DFT-HSE06 gives rhombohedral MnPb3K2O8 (R3m) an average volume per atom of 17.7 A^3/atom. r2SCAN+U predicts that triclinic V2Cu2CaO8 (P-1) has an average volume per atom of 12.9 A^3/atom. r2SCAN+U gives tetragonal CrPdSbO6 (P4_2nm) an average volume per atom of 10.7 A^3/atom. DFT-r2SCAN gives tetragonal Ca2Rb3Cl7 (I4/mmm) an average volume per atom of 32.3 A^3/atom. DFT-r2SCAN gives rock-salt BaO an average volume per atom of 21.3 A^3/atom. r2SCAN+rVV10 gives Na2HgTe2 (Ibam) an average volume per atom of 30.5 A^3/atom. DFT-r2SCAN predicts that orthorhombic FeV2Si (Ama2) has an average volume per atom of 12.1 A^3/atom. DFT-r2SCAN gives monoclinic Ir2NiSe4 (C2/m) an average volume per atom of 19.0 A^3/atom. DFT-r2SCAN predicts that Sr2ZnTeO6 (I4/m) has an average volume per atom of 12.5 A^3/atom. r2SCAN+rVV10 predicts that orthorhombic MoRb2S4 (Pnma) has an average volume per atom of 29.5 A^3/atom. In the lab, it shows a volume of 30.18 Å³/atom (293 K, diffraction). DFT-HSE06 predicts that orthorhombic V3SrO7 (Pmmn) has an average volume per atom of 13.9 A^3/atom. In experiments on it, the volume is 13.39 Å³/atom (175 K, diffraction). r2SCAN+rVV10 gives monoclinic AuPdO2 (P2/m) an average volume per atom of 13.2 A^3/atom.